1. M-type yttrium tantalate, +3% strain along the [100] axis, no transverse cell relaxation: PBEsol (remark: without LO-TO splitting) highest optical phonon frequency at Γ 787 cm^-1 [experimental value: unstrained YTaO4 (C2/c): highest zone-centre phonon 825 cm⁻¹ (powder, Raman at room temperature)]
2. tetragonal GaCo2Sc3 (P4/mmm, no. 123), uniaxial strain ε = -3.6% along [001]: r2SCAN (remark: without LO-TO splitting) highest optical phonon frequency at Γ 292 cm^-1
3. rhombohedral GeBi2SeTe3 (R3m, no. 160): rVV10 (remark: without LO-TO splitting) highest optical phonon frequency at Γ 166 cm^-1
4. orthorhombic Sn4AuPtMg2Ba4 (Imm2, no. 44): r2SCAN (remark: without LO-TO splitting) highest optical phonon frequency at Γ 274 cm^-1
5. orthorhombic Ga2BAs3 (Imm2, no. 44): r2SCAN (remark: without LO-TO splitting) highest optical phonon frequency at Γ 605 cm^-1
6. hexagonal ZnIr3 (P-6m2, no. 187): HSE06 (remark: without LO-TO splitting) highest optical phonon frequency at Γ 235 cm^-1
7. trigonal tellurium (P3_121, no. 152), +1% strain along the [0001] axis, no transverse cell relaxation: r2SCAN (remark: without LO-TO splitting) highest optical phonon frequency at Γ 142 cm^-1 [experimental value: unstrained Te (P3221): highest zone-centre phonon 142 cm⁻¹ (Raman)]
8. orthorhombic Hg2Cd2S3Se (Pmm2, no. 25): PBEsol (remark: without LO-TO splitting) highest optical phonon frequency at Γ 272 cm^-1